Crystal; Symmetry; System; Method; Remark; Theoretical E_gap [eV]; expt.
In4AlP2Sb3; Cm, no. 8; -; r²SCAN; -; 0.28; -
BaTiS4; C2/c; (001) surface, 11.1 Å film; HSE06; -; 2.15; -
MnNiSe3; R-3; -; PBEsol+DMFT; not the ground state; 0.00; -
Mg5Zn(10-10) slab; R32, no. 155; 4.6 Å thick film; PBEsol; -; 0.00; -
AuCuSnBi(11-20) slab; P3m1, no. 156; 8.7 Å thick film; r²SCAN; -; 0.00; -
BiF2Cl; Cmcm; (001) surface, 10.8 Å film; vdW-DF3-opt1; -; 3.31; -
CsAuF6; R-3m; (11-20) surface, 12.1 Å film; HSE12; -; 5.15; -
BaCu4As2; R-3m; -; HSE06; -; 0.00; -
Mg3Y3Zn2Al(10-10) slab; P-62m, no. 189; 6.6 Å thick film; HSE06; -; 0.00; -
Pt3Au2Cu4; C2/m, no. 12; -; HSE12s+SOC; -; 0.00; -
Fe2Ga2S5; P63/mmc, no. 194; freestanding sheet, number of layers: 1; HISS; "not the ground state; doubtful"; 2.05; -
half-Heusler ThRhSb(110) slab; -; 9.4 Å thick film; HSEsol; -; 0.73; -
Ti2TaWAl8; Pm; -; GAM; -; 0.00; -
VB3; R-3m, no. 166; -; HSE06; -; 0.00; -
germanium monotelluride (GeTe); C2/m, no. 12; -; SCAN+rVV10; -; 0.00; GeTe (distorted rock salt, R3m): band gap 0.6 eV
TaWAs2; Amm2; -; HSE06; -; 0.00; -
SrMnZrN3; P21/m, no. 11; -; HISS; -; 0.00; -
Zr2TiFe2Cu; I4/mmm; -; r²SCAN; -; 0.00; -
InSb; P42/mnm; (001) surface, 11.6 Å film; r²SCAN; -; 0.51; bulk InSb (F-43m): band gap 0.17 eV (298 K, direct)
PbGeSi7C; Pm, no. 6; -; PBEsol; -; 0.00; -
pyrite-type ruthenium diselenide(001) slab; -; 6.0 Å thick film; r²SCAN; -; 0.77; bulk RuSe2 (pyrite, Pa-3): optical gap 1.0 eV (polycrystal)
Ge2Te; P21/m, no. 11; -; SCAN+rVV10; -; 0.00; -
HfNbNiSi2(010) slab; C2/m, no. 12; 7.6 Å thick film; HSE06; -; 0.00; -
Pt3GeBi5; -; (10-10)-oriented slab, thickness t ≈ 11 Å (ordered-cell indices), As substitution at the outermost Bi sites; HISS+SOC; -; 0.00; -
Ba2IrNiZn6(10-10) slab; R-3m, no. 166; 7.6 Å thick film; optB88-vdW; -; 0.00; -
SrHOI; Pnma; (010) surface, 10.5 Å film; HSE12+SOC; -; 4.41; -
Hf2CoSi2; C2/m, no. 12; -; r²SCAN; -; 0.00; -
MgCdZn2Te4; P3m1; (11-20) surface, 8.8 Å film; HSE06; -; 2.86; -
ScPtIn2(100) slab; I4/mmm, no. 139; 4.5 Å thick film; HSE06; -; 0.00; -
magnesium orthosilicate (Mg2SiO4); Fddd, no. 70; (001) surface, 8.1 Å thick film; HISS; -; 5.85; bulk Mg2SiO4 (forsterite, Pnma): band gap 7.8 eV
Cu2STe; I-42d; (110) surface, 7.7 Å film; PBEsol; -; 0.00; -
Co5Pd; P-3m1; (10-10) surface, 8.8 Å film; HSE06; -; 0.00; -